DFT results

Compound; Symmetry; System; Method; Remark; Maximum zone-center phonon frequency (no LO-TO splitting) [cm^-1]; experimental value
TlCuZrN2; P-4m2; -; PET-OMat-S (machine-learned potential); without LO-TO splitting; 494; -
3R-MoTe2; -; -; rVV10; without LO-TO splitting; 269; MoTe2 (P63/mmc): highest zone-centre phonon 290 cm⁻¹ (micro-Raman)
Cu2InGaO4; P-6m2; +0.75% uniaxial strain along [0001]; GGA-PBE; without LO-TO splitting; 680; -
HfTe2; P-3m1; -1% biaxial strain in the (0001) plane; rev-vdW-DF2; without LO-TO splitting; 180; -
Ba1 O6 Sr1 Ti2; I4mm, tetragonal; -; GGA-PBE; without LO-TO splitting; 768; -
NbW; Cmmm; +1.5% uniaxial strain along [010], other dimensions held; GGA-PBEsol; without LO-TO splitting; 230; -
Ca1 Cd1 Mo2 O8; I-4, tetragonal; -; SevenNet-l3i5 (machine-learned potential); without LO-TO splitting; 830; -
zinc-blende InP; F-43m; +2.4% biaxial strain in the (001) plane, other dimensions held; GGA-PBEsol; without LO-TO splitting; 279; InP (F-43m): highest zone-centre phonon 304 cm⁻¹ (at room temperature, by Raman scattering, on a single crystal)
F1 H2 La1; P6/mmm, hexagonal; -0.8% uniaxial deformation along [11-20]; SevenNet-0 (machine-learned potential); without LO-TO splitting; 1201; -
β-Sn3N4; P63/m, hexagonal; -; PBE+D3(BJ); without LO-TO splitting; 736; -
F1 Na2 Se2 Y1; Cmmm, orthorhombic; -; SevenNet-0 (machine-learned potential); without LO-TO splitting; 290; -
hcp Au; -; -; GGA-PBE; without LO-TO splitting; 134; -
Nb1 Si6 W2; Fmmm, orthorhombic; -; SevenNet-0 (machine-learned potential); without LO-TO splitting; 340; -
Ta1 W1; Cmmm, orthorhombic; +3% uniaxial deformation along [100]; GGA-PBEsol; without LO-TO splitting; 194; -
Cr1 Ge3 Y1; P63/mmc, hexagonal; -; PET-OMat-S (machine-learned potential); without LO-TO splitting; 323; -
Si2 Ta1; Fddd, orthorhombic; -; GGA-PBE; without LO-TO splitting; 417; -
TiMoN2; P-6m2; -; MACE-MPA-0 (machine-learned potential); without LO-TO splitting; 384; -
Al2 Ba1 O6 Zr1; I-42m, tetragonal; -; SevenNet-l3i5 (machine-learned potential); without LO-TO splitting; 667; -
Al1 Cu1 Se4 Zn2; I-42m, tetragonal; -; GGA-PBE; without LO-TO splitting; 333; -
Ge2SSe; P4/mmm; -; rev-vdW-DF2; without LO-TO splitting; 124; -
hcp Cd; P63/mmc, hexagonal; +2.25% uniaxial deformation along [11-20]; GGA-PBEsol; without LO-TO splitting; 119; -
Al1 As3 Ga3 Sb1; Cm, monoclinic; -; MACE-MPA-0 (machine-learned potential); without LO-TO splitting; 318; -
Rb3BrI2; P4/mmm; on the lattice of Cs3BrI2; PET-OMAD-S (machine-learned potential); without LO-TO splitting; 87; -
Au1 Na1 O4 Sc2; C2/m, monoclinic; -; SevenNet-0 (machine-learned potential); without LO-TO splitting; 685; -
rock salt LuN; -; -; GGA-PBEsol; without LO-TO splitting; 220; LuN (Fm-3m): highest zone-centre phonon 273 cm⁻¹ (film, far-infrared FTIR)
ScCuS2; P3m1; -1.6% uniaxial strain along [0001]; GGA-PBEsol; without LO-TO splitting; 376; -
alpha-Sn; Fd-3m; -0.75% biaxial strain in the (001) plane; GFN1-xTB (tight binding); without LO-TO splitting; 217; Sn (diamond cubic (alpha-Sn), Fd-3m): highest zone-centre phonon 198 cm⁻¹ (film, 300 K, Raman spectroscopy)
ordered Ge0.5Si0.5O2; Cmmm, orthorhombic; -1.2% uniaxial deformation along [001]; MACE-MPA-0 (machine-learned potential); without LO-TO splitting; 863; -
4H-Ge; -; +2.4% (0001) biaxial strain, out-of-plane dimension fixed; Tersoff (force field); without LO-TO splitting; 316; unstrained Ge (diamond, Fd-3m): highest zone-centre phonon 300.6 cm⁻¹ (Raman)
PtCu2Al2; R3m; -; EAM (force field); "doubtful: it relaxed to a cell whose proportions differ from the given one's by over 8%; without LO-TO splitting"; 283; -
Sr2SnPbO6; P4/mmm; -; GGA-PBE; without LO-TO splitting; 663; -
ZrSeTe; -; sheet; GGA-PBE; without LO-TO splitting; 237; -